Calculated properties

Crystal; Theory; Volume [Å³/atom]; measured
Mo; DFT (PBE); 15.8; volume 15.57 Å³/atom (diffraction)